First-principles data

| Compound | Symmetry | Case | experimental value | Method | Remark | Result |
|---|---|---|---|---|---|---|
| ordered AlAs0.75P0.25 | Cm, No. 8 | - | - | GFN1-xTB (tight binding) | - | isotropic shear modulus μ (Hill approximation) 30.31 GPa; E_VRH 79.14 GPa; highest zone-center phonon frequency of the computed cell 393.1 cm⁻¹; energy of mixing ΔE_mix (reference states: AlAs and AlP, both in space group P63mc) -19.21 meV per atom; Poisson's ratio (Voigt–Reuss–Hill average) 0.305; estimated Vickers hardness (empirical correlation) 4.577 GPa |
| rock-salt zinc oxide | - | (001) facet, slab thickness = 10.7 Å | bulk ZnO (P63mc): band gap 3.28 eV (powder, 300 K, photoluminescence) | HSEsol | - | computed direct gap E_g,dir 3.782 eV |
| In4GaSb2As3 | Cm, No. 8 | - | - | MACE-MPA-0+D3(BJ) (machine-learned potential) | - | heat of formation -0.1 eV atom⁻¹ |
| α-tin monoxide | P4/nmm, No. 129 | two-dimensional crystal, N = 3 layers | SnO (P4/nmm): ionisation energy 4.65 eV (film, p-type, measured in air, photoelectron spectroscopy in air) | PBEsol+D3(BJ) | - | ionisation energy 4.4 eV |
| fcc gold | - | silver substitutional (Ag_Au), 1 of 27 replaced | - | PBE | doubtful | density of states within about 0.4 eV of the Fermi energy 0.278 states/eV per atom |
| TiMoS2Te2 | P-6m2, No. 187 | substitutional bismuth on the molybdenum site (Bi_Mo), x_Bi = 25% | - | rev-vdW-DF2 | - | density of states within about 0.4 eV of the Fermi energy 0.621 states/eV per atom |
| anatase hafnia | - | substitutional palladium on the hafnium site (Pd_Hf), doped at 1 in 10, biaxially strained by -0.5% in the (001) plane | - | PBEsol | - | unit cell dimension a 3.953 Å; c 10.38 Å; average nearest-neighbor distance at the 6-coordinate dopant site 2.005 Å; lattice volume change on a per-atom basis -1.425 % |
| RuCoSi2 | P2_1, No. 4 | (100) facet, slab thickness = 9.2 Å | - | r²SCAN | - | computed band gap 0.0 eV |
| hexagonal La2O3 | P-3m1 | - | band gap 6.0 eV (approximate) | revPBE | - | computed largest gap near E_F 3.952 eV; computed E_LUMO − E_HOMO 3.952 eV |
| lead carbonate | - | (010) surface slab, with a thickness of about 8 Å | - | HSE06@PBE | - | computed band gap 5.1 eV |
| Si7C | P-43m | As substituting for C, 1 in 4 | - | r²SCAN | doubtful: it includes the strain energy of another functional's geometry | substitutional energy -1.4 eV |
| Na2CuO2 | Immm, No. 71 | (010) facet, slab thickness = 4.5 Å | - | PET-OMat-S (machine-learned potential) | - | surface energy σ 0.5 J m-2 |
| InAlO3 | R32 | neutral H interstitial, 40-atom cell, from the pure elements | - | PBEsol+D3(BJ) | doubtful: it includes the strain energy of another functional's geometry | E_form 1.8 eV |
| Sc2SeS2 | - | sheet | - | HSE06 | - | computed band gap 2.2 eV |
| Hf2Sn2Se3S5 | Cm, No. 8 | - | - | PBE+D3(BJ) | - | harmonic mean of the directional hole effective masses 0.599 m_e; energy of mixing ΔE_mix (reference states: HfSnS4 and HfSnSe4, both in space group P3m1) -5.938 meV per atom |
| sulvanite copper niobium selenide | - | substitutional hafnium on the niobium site (Hf_Nb), 1 of 4 replaced | - | r²SCAN | - | substitutional energy -0.1 eV |
| ordered Hf0.5Zr0.5O2 | C2/m, No. 12 | two-dimensional crystal, N = 2 layers | - | GLLB-SC | doubtful | harmonic mean of the directional hole effective masses 2.804 m_e |
| Ti2Ni2GeSi | Pmn2_1, No. 31 | (100) facet, slab thickness = 5.5 Å | - | PBEsol | - | density of states within about 0.2 eV of the Fermi energy 1.251 states/eV per atom |
| 1T-niobium disulfide | - | neutral vacancy on the niobium sublattice (V_Nb), 27-atom supercell at +1% (0001) epitaxial strain | - | GFN1-xTB (tight binding) | doubtful: it relaxed to a cell whose proportions differ from the given one's by over 8% | density of states within about 0.4 eV of the Fermi energy 1.079 states/eV per atom |
| Si2CGe | P-4m2, No. 115 | substitutional boron on the carbon site (B_C), x_B = 12.5% | - | PBE | - | density of states within about 0.4 eV of the Fermi energy 0.183 states/eV per atom |
| 2H-gallium phosphide | - | (11-20) facet, slab thickness = 11.6 Å | GaP (zinc-blende, F-43m): surface energy 1.9 J/m² ((110) face) | MACE-MPA-0 (machine-learned potential) | - | surface energy σ 0.7 J m-2 |
| TiMo | - | (010) surface slab, roughly 12 Å in thickness, a {110} face of the cubic parent, outermost titanium substituted with nickel | - | PBEsol | - | density of states within about 0.2 eV of the Fermi energy 1.316 states/eV per atom; maximum local spin moment 0.000 μB |
| HfTiSi4 | Amm2 | neutral Ti-on-Si antisite (site 1 of 4), 30-atom cell | - | PBEsol | - | density of states within about 0.4 eV of the Fermi energy 0.292 states/eV per atom |
| InGa5N6 | Pm, No. 6 | neutral vacancy on the gallium sublattice (V_Ga) (site 2 of 5), 24-atom host supercell | - | PBE | - | total spin moment m_s of the cell 3 μB; maximum local spin moment 0.484 μB |